DFT results

GaNiAgTi in F-43m was studied in PBEsol, where its elastic stiffness constant C44 equals 68.32 GPa and its isotropic Poisson ratio (VRH) equals 0.427.
Within LDA, AmS2 in P21/m (remark: not the ground state; doubtful: it includes the strain energy of another functional's geometry) is found to have a formation energy of -1.7 eV atom⁻¹.
Bi2Se2Te in R3m was studied in GFN1-xTB (tight binding), where its incompressibility equals 49 GPa.
Within TM, Eu2O3 in P-3m1 (at the lattice parameters of Lu2O3) is found to have a D(E) averaged from about 0.2 eV below to about 0.2 eV above E_F of 1.247 states/eV per atom, a spin polarization near the Fermi level of 100 % and a maximum local spin moment of 5.933 μB.
Ni7GaAs2 in I4/mmm (-1% biaxial strain in the (001) plane) was studied in PBEsol, where its average volume per atom equals 12 Å3/atom.
Within r²SCAN+D3(BJ), C16H10ZnN4O2 in P-1 is found to have an average volume per atom of 10 Å3/atom.
Within LDA, In2Si in Fm-3m is found to have a mean Fermi speed of 8.997 10⁵ m/s.
HgAg2SiS2Se2 in Fmm2 was studied in r²SCAN+D3(BJ), where its hole effective mass (harmonic mean over directions) equals 0.666 m₀.
Within PBEsol, TiScCaBaO6 in F-43m is found to have a D(E) averaged from about 0.2 eV below to about 0.2 eV above E_F of 0.595 states/eV per atom.
Within PET-OMat-S (machine-learned potential), Y2S2Te in Immm is found to have a formation energy of -1.9 eV atom⁻¹.
CuIrO4 in Cmmm was studied in PBEsol, where its magnetic moment equals 0.1 μ_B/atom.
Within r²SCAN+D3(BJ)-ATM, rhombohedral TiBaO3 is found to have a calculated direct band gap of 3.155 eV. Experiment gives TiBaO3 (tetragonal, P4mm) a smallest direct gap of 3.13 eV (single crystal, 298 K, from k^2 extrapolation, optical absorption edge).
Within r²SCAN+rVV10, PbH3BrClF in Pnma is found to have an average volume per atom of 21 Å3/atom.
CrMoN2 in P4/mmm (at 6 GPa) was studied in r²SCAN (remark: doubtful), where its D(E) averaged from about 0.2 eV below to about 0.2 eV above E_F equals 0.477 states/eV per atom, its mean Fermi speed equals 4.610 10⁵ m/s, its spin polarization near the Fermi level equals -14.96 % and its maximum local spin moment equals 2.648 μB.
Within HSE06, Cu2CdSnTe4 in I-42m (-2.4% biaxial strain in the (110) plane) is found to have a calculated E_g of 0.5 eV.
Within PBEsol, Co3Ta in I4/mmm is found to have an elastic stiffness constant C33 of 399.1 GPa, an elastic stiffness constant C44 of 171.4 GPa, an isotropic Poisson ratio (VRH) of 0.284, a longitudinal sound speed in the polycrystalline material of 5.955 km/s, a polycrystalline transverse sound velocity of 3.272 km/s and a θ_D from elastic constants of 479.5 K.
LaYO3 in R-3 (at 3 GPa) was studied in DD-r²SCANH, where its calculated direct band gap equals 6.835 eV.
Within r²SCAN, CrTi4N4 in I4/m (ε_biax = +2.4% in the (001) plane) is found to have a magnetic moment of 0.2 μ_B/atom.
Al2NiFe in P4/mmm was studied in EAM (force field), where its G_Hill equals 34.46 GPa, its VRH Young's modulus equals 91.61 GPa, its elastic stiffness constant C11 equals 110.0 GPa, its elastic stiffness constant C12 equals 81.64 GPa, its elastic stiffness constant C13 equals 80.96 GPa and its elastic stiffness constant C33 equals 99.94 GPa.
Within PBEsol+DMFT, NiSrSO6 in P312 is found to have a max. long-lived d moment (PM state) of 0.017 μB and a largest equal-time local magnetic moment of any d shell of 1.173 μB.
In8IrCu3 in Pm-3m (external pressure of 4.5 GPa) was studied in r²SCAN+SOC, where its average volume per atom equals 20 Å3/atom.
Within PBEsol, Ni4MnGe6 in I-42m is found to have a formation energy of -0.1 eV atom⁻¹.
Within SevenNet-l3i5 (machine-learned potential), MnPtIr3 in R3m (external pressure of 2.5 GPa) is found to have an average volume per atom of 14 Å3/atom.
Ge6SnSi3C6 in Pm (ε_biax = -1% in the (001) plane) was studied in r²SCAN, where its strain energy E_s equals 3.471 meV atom⁻¹ and its direction-averaged in-plane stress σ_ip (positive for tension) equals -3.855 GPa.
TiCoGe in P63/mmc was studied in MACE-MPA-0 (machine-learned potential), where its G_Hill equals 60.13 GPa, its VRH Young's modulus equals 161.6 GPa, its energy relative to the P-62m phase equals 45.12 meV atom⁻¹, its isotropic Poisson ratio (VRH) equals 0.344, its longitudinal sound speed in the polycrystalline material equals 5.888 km/s and its polycrystalline transverse sound velocity equals 2.874 km/s.
Ti2ZrBa3O9 in Pmm2 (external pressure of 6 GPa) was studied in HSE06, where its calculated direct band gap equals 3.936 eV.
Pb4CdTe5 in I4/mmm was studied in MACE-MPA-0 (machine-learned potential) (remark: without LO-TO splitting), where its maximum zone-center phonon frequency (no LO-TO splitting) equals 129 cm⁻¹.
Within r²SCAN+D4, Cd3MgO4 in Cmmm (Imma-ordered) is found to have a total energy with respect to the Cmmm-ordered phase of 0.000 meV atom⁻¹.
Within r²SCAN+D3(BJ), C2H2BClF3N in P-1 (external pressure of 0.5 GPa) is found to have a wavenumber of the lowest-lying optical phonon at the Brillouin zone centre (negative if imaginary) of 45.18 cm⁻¹.
GaIn7P2As6 in Pmm2 (ε_biax = +2% in the (001) plane) was studied in GAM, where its strain energy E_s equals 4.796 meV atom⁻¹ and its direction-averaged in-plane stress σ_ip (positive for tension) equals 1.338 GPa.
Within LDA, Sr4Zn in I4/mmm (-1.2% biaxial strain in the (100) plane) is found to have an average volume per atom of 36 Å3/atom.
PbCsBr3 in Cmcm was studied in r²SCAN, where its average volume per atom equals 39 Å3/atom. In the lab, PbCsBr3 (Pnma) shows a volume of 39.66 Å³/atom (293 K, diffraction).